Computed values

HInS (space group Pm, #6), +1% axial strain in the [001] direction; r2SCAN+D4; CBM effective mass 0.32 m0
CdS (space group I$\bar{4}$m2, #119), lattice parameters set to MnS values; SCAN; m$_{h}$* (harmonic average over directions) 0.365 m0 [experiment: unstrained CdS (wurtzite, P63mc): hole mass 0.8 m_e]
CClSb (space group I4mm, #107), at 1.5 GPa; HSE06+D3; calculated bandgap energy 2.45 eV
2H-SeZn, -0.75% axial strain in the [1$\bar{1}$00] direction; r2SCAN; CBM effective mass 0.13 m0 [experiment: unstrained SeZn (zincblende, F-43m): electron mass 0.14 m_e (300 K)]
Co$_{2}$Fe$_{9}$Pd (space group P4/mmm, #123); PBEsol; D(E) averaged from about 0.4 eV below to about 0.4 eV above E$_{F}$ 0.808 states/eV per atom; DOS spin polarization near E$_{F}$ -21.86 %; arithmetic mean of the Voigt and Reuss shear moduli 88.77 GPa; Hill-averaged Young's modulus 232.6 GPa; elastic tensor component C$_{11}$ 330.9 GPa; elastic tensor component C$_{12}$ 90.69 GPa
NbFe2Ni5 (space group I4/mmm); r2SCAN; enthalpy of formation -0.02 eV atom⁻¹
CoMo$_{4}$Nb (space group F$\bar{4}$3m, #216); PET-OMat-S (machine-learned potential) (remark: not the ground state); longitudinal sound velocity v$_{l}$ (polycrystalline) 5.185 km/s; transverse wave speed c$_{T}$ in a polycrystalline solid 2.159 km/s; Debye temperature Θ$_{D}$ from the average sound velocity 285.7 K
AsCoSc$_{2}$ (space group Amm2, #38), (010) biaxial strain, ε = -1.2%; HSE06; energy difference ΔE with respect to the unstrained lattice 3.908 meV/atom; direction-averaged in-plane stress σ$_{ip}$ (positive for tension) -3.035 GPa
NbPdTaTe$_{6}$ (space group Cm, #8); r2SCAN+rVV10; D(E) averaged from about 0.2 eV below to about 0.2 eV above E$_{F}$ 0.262 states/eV per atom
C$_{24}$H$_{20}$Si (space group P$\bar{4}$2$_{1}$c, #114), (110) biaxial strain, ε = +1%; r2SCAN+D3(BJ) (remark: doubtful: the cell isn't fully relaxed); m$_{h}$* (harmonic average over directions) 2.704 m0; energy difference ΔE with respect to the unstrained lattice 0.120 meV/atom; direction-averaged in-plane stress σ$_{ip}$ (positive for tension) 0.226 GPa
IrMnZn$_{4}$ (space group C2/m, #12), +0.5% axial strain in the [100] direction; PBEsol; magnetic moment per atom 0.00 μB per atom
OSr$_{2}$Te (space group P4/nmm, #129), at 2 GPa; evGW0@r2SCAN; optical absorption threshold at 10 per micron 4.465 eV; reflectivity R(λ = 589 nm) 13.83 %; index of refraction n for 589 nm light 2.184; imaginary part of the refractive index at 589 nm 0.000; index of refraction n for 193 nm light 2.401; imaginary part of the refractive index at 193 nm 1.402
InS$_{3}$Si (space group P$\bar{3}$1m, #162), +3% axial strain in the [1$\bar{1}$00] direction; r2SCAN+D3(BJ); atomic volume 22.1 Å3/atom
InSb$_{2}$Zn$_{2}$ (space group I4/mmm, #139); HSE12s; D(E) averaged from about 0.2 eV below to about 0.2 eV above E$_{F}$ 0.299 states/eV per atom
AsCu$_{2}$K$_{4}$Sb (space group Amm2, #38), -1% axial strain in the [100] direction; HSE06; maximum distance from Sb to its first-shell neighbors 2.529 Å
Al$_{2}$Se$_{3}$ (space group Imm2, #44); AM05; CBM effective mass 0.20 m0
CoFeNi$_{5}$Pd$_{4}$ (space group Cm, #8); PBEsol; atomic volume 12.1 Å3/atom
ordered In$_{0.5}$Ga$_{0.5}$Cl$_{3}$ (space group C2, #5); PET-OMat-S+D3(BJ) (machine-learned potential); bulk modulus 17 GPa
Hf$_{2}$S$_{2}$SnTe$_{6}$Zr (space group P2/m, #10), lattice parameters set to Hf$_{2}$TiSnTe$_{6}$S$_{2}$ values; HSE06; calculated bandgap energy 0.00 eV
ordered Ga$_{0.6}$Al$_{0.4}$As (space group I$\bar{4}$m2, #119); r2SCAN; atomic volume 22.8 Å3/atom
HgMg$_{2}$SeTe$_{4}$Zn$_{2}$ (space group Cm, #8), (010) biaxial strain, ε = +1%; r2SCAN; m$_{h}$* (harmonic average over directions) 0.249 m0; energy difference ΔE with respect to the unstrained lattice 1.482 meV/atom; direction-averaged in-plane stress σ$_{ip}$ (positive for tension) 0.787 GPa
CsCl-type PuTe; PBEsol; atomic volume 25.6 Å3/atom [experiment: PuTe (Fm-3m): volume 29.09 Å³/atom (diffraction)]
Cd$_{3}$Ni$_{2}$Zr (space group P6/mmm, #191), lattice parameters set to ZrNi$_{2}$Zn$_{3}$ values; SCAN; D(E) averaged from about 0.2 eV below to about 0.2 eV above E$_{F}$ 0.635 states/eV per atom; largest local magnetic moment (spin contribution) 0.000 Bohr magnetons
C$_{2}$H$_{6}$Cd (space group P2$_{1}$/c, #14), shear strain of +2.25% between the [010] and [100] directions; HSE06+D3; average nearest-neighbor distance 1.207 Å; smallest first-neighbour distance of cadmium 2.130 Å; maximum distance from Cd to its first-shell neighbors 2.136 Å